compound	space group	case	measured	functional	remark	result
ordered Sc0.25In0.25Al0.25Ga0.25N	P2/m, No. 10	-	-	GGA-PBEsol	-	atomic volume 10.4 A^3/atom
ordered Ge0.5Si0.5O2	P2_1, No. 4	-	-	GGA-PBEsol	-	atomic volume 14.6 A^3/atom
CaMnSn(100)	P4/nmm, No. 129	film thickness 4.4 Å	-	CHGNet 0.3.0 (machine-learned potential)	not the ground state	specific surface energy 0.65 J/m2
KFeSe2(001)	C2/c, No. 15	film thickness 5.2 Å	-	LDA	not the ground state	calculated bandgap 0.00 eV
Ga2PAs	R3m	(11-20) surface, 7.8 Å film	-	LDA	-	electron affinity χ 4.36 eV
MgCoF4(010)	Cmmm, No. 65	film thickness 6.6 Å	-	GGA-PBE	doubtful: it includes the strain energy of another functional's geometry	specific surface energy 0.50 J/m2
PtNiSi2(010)	Pmc2_1, No. 26	film thickness 17.4 Å	-	PET-OMat-S (machine-learned potential)	-	specific surface energy 1.83 J/m2
β1-Cu3Al	Fm-3m, No. 225	neutral vacant Al site, cell size N_atoms = 32	-	GGA-PBE	-	near-Fermi-level density of states (DOS, window half-width ≈ 0.4 eV) 0.281 states/eV per atom
LiSbF2Br2(100)	Pmn2_1, No. 31	film thickness 5.9 Å	-	GGA-PBEsol	-	calculated bandgap 2.24 eV
CrB-type NiB(001)	-	film thickness 5.9 Å	-	GGA-PBE	-	near-Fermi-level density of states (DOS, window half-width ≈ 0.2 eV) 0.331 states/eV per atom
CoNiSi4	P4/mmm, No. 123	-	-	TPSS	-	near-Fermi-level density of states (DOS, window half-width ≈ 0.4 eV) 0.188 states/eV per atom
SrTaO3	R-3m, No. 166	-	-	r2SCAN+rVV10	-	calculated bandgap 0.00 eV
wurtzite CdS	-	In incorporated on the Cd sublattice, -0.8% (0001) epitaxial strain, dopant fraction 1/18	-	GGA-PBE	-	lattice parameter a 4.167 angstrom; cell length c 6.937 angstrom; mean dopant–neighbour distance over the 4 closest atoms 2.572 angstrom; volume change per atom 0.775 %
Al4AsP3	P-43m	-	-	HSE06@PBE	-	calculated bandgap 1.97 eV
fcc Pt(110)	-	film thickness 12.5 Å	work function = 5.4 eV ((110) face)	r²SCAN	-	vacuum work function 5.38 eV
InGaO3	R32, No. 155	Ge incorporated on the Ga sublattice, 25% Ge-doped	-	GGA-PBE	-	lattice parameter a 5.386 angstrom; cell length c 14.16 angstrom; mean dopant–neighbour distance over the 6 closest atoms 2.002 angstrom; volume change per atom 1.806 %